Computed values

HSE06 hybrid DFT gives Ag₂HfSe₂S (Cmc2₁) a theoretical least direct gap of 1.85 eV.

the study of a defect (r2SCAN, against HSE06's band edges) gives B-site Be in zinc-blende BP a defect's formation energy in mid-gap, under the growth that favours it of 0.82 eV.

band alignment in G0W0 (on r2SCAN's bands) gives the (010) wolframite-type MgWO₄ surface an electron affinity by G0W0 of 2.97 eV, a margin for making hydrogen at pH 7 by G0W0 of 1.05 eV, a margin for making oxygen at pH 7 by G0W0 of 3.11 eV and a limiting margin for splitting neutral water by G0W0 at the most stable face of 1.05 eV.

r2SCAN+rVV10 predicts that hexagonal ZnTe (P6₃mc) has a volume of 28.2 Å³ per atom. When it is measured, the volume is 27.59 Å³/atom (diffraction).

r2SCAN+rVV10 gives LaPrCr₂O₆ (Pmc2₁) a volume of 11.6 Å³ per atom.

HSE06 hybrid DFT predicts that Na₂Sn(SO₄)₂ (R-3m) has a theoretical band gap of 5.18 eV.

r2SCAN+rVV10 predicts that perovskite CaHfS₃ has a shear modulus of 46 GPa and a Young's modulus of 115 GPa.

r2SCAN+rVV10 predicts that La₂HfSe₅ (Pnma) has a static dielectric constant of 21.3.

r2SCAN meta-GGA gives Sc₁₀Ga₃Sb₃ (Pmm2) a mean surface energy of the equilibrium shape of 1.30 J/m², a share of the equilibrium shape on its main form of face of 24 %, a flatness of the equilibrium shape of 1.196, an elongation of the equilibrium shape of 1.02, a sphericity of the equilibrium shape of 0.96 and a formation energy of a 5 nm particle of -0.587 eV per atom.

DFT (PBEsol) predicts that the (133) Y₂Ir₅B₄ surface (Fmmm) has a surface energy of 2.26 J/m².

HSE06 hybrid DFT predicts that Zn₄Se₃S (P-43m) has a theoretical band gap of 2.64 eV.

r2SCAN+rVV10 gives LiGeSbTe₃ (Cm) a density of 5.81 g/cm³ and a cohesive energy of 3.01 eV/atom.

r2SCAN+U+rVV10 gives K2Mn3I8 (R-3m) a theoretical band gap of 3.17 eV.

r2SCAN+rVV10 gives the (210) surface of Cs2AgBiCl6 double perovskite (Fm-3m) a surface energy of 0.31 J/m².

r2SCAN meta-GGA gives pseudowollastonite-type SrSiO₃ (metal: Al) a reduction limit against Al of 0.41 V and a capacity for Al of the first step of reduction of 327 mAh/g.

rev-vdW-DF2 predicts that alpha-PtO₂ (P-3m1) has a volume of 11.8 Å³ per atom.

r2SCAN meta-GGA gives V₁₂Ni (R-3m) a shear modulus of 64 GPa and a Young's modulus of 171 GPa.

r2SCAN meta-GGA gives Ti₅Co₃ (P4/mmm) a shear modulus of 80 GPa and a Young's modulus of 202 GPa.

r2SCAN meta-GGA gives TaMo₄ (I4/mmm) a bulk modulus of 261 GPa.

r2SCAN meta-GGA gives Y10C3Bi4 (I4/mmm) a bulk modulus of 72 GPa.

RPA, on RPBE's structures predicts that the (10-10) Zr₅CuSb₃ surface (P6₃/mcm) has an adsorption energy of CO in the RPA of -1.94 eV.

r2SCAN meta-GGA gives the (13-1) Ta₁₁WSi₂₄ surface (C2) a surface energy of 2.29 J/m².

r2SCAN meta-GGA gives Ni2PtSi4 (R-3m) a mean energy of a set of vacancies of 1.50 eV.

r2SCAN meta-GGA gives the (310) Sr₁₂Ga₁₄O₃₃ surface (I-4) (remark: may be polar) a surface energy of 0.95 J/m².

r2SCAN meta-GGA gives Ti₂IrGa₃ (P6₃/mmc) a shear modulus of 64 GPa and a Young's modulus of 167 GPa.

r2SCAN+rVV10 gives BaAg2MnV2O8 (P-3) a bulk modulus of 95 GPa.

HSEsol gives Cs₄Sc₄TaP₇S₂₈ (P1) a formation energy of -1.03 eV per atom.

r2SCAN meta-GGA predicts that the (103) Ir₃InGa₂ surface (P4/mmm) has a surface energy of 1.37 J/m².

r2SCAN meta-GGA predicts that the (111) Heusler Pd₂MnIn surface has a surface energy of 1.40 J/m².

r2SCAN+U predicts that the (110) surface of thortveitite-type Mn2P2O7 (C2/m) has an adsorption energy of H2O on a metal or metalloid ion of -0.91 eV, an adsorption energy of CO on a metal or metalloid ion of -0.39 eV and an adsorption energy of CO on a metal or metalloid ion less that of H2O of 0.52 eV.

r2SCAN meta-GGA predicts that Co₃Ni (P6₃/mmc) has a largest atomic moment of 1.94 μB, a magnetisation of 1.67 T, a size of the spin polarisation at Fermi level of 48 % and a lead of parallel spins over the best other order of 122 meV per magnetic atom.

r2SCAN meta-GGA predicts that Sc3MoN4 (I-43m) has a density of 5.47 g/cm³, an energy above competing phases of -35 meV/atom and a cohesive energy of 6.41 eV/atom.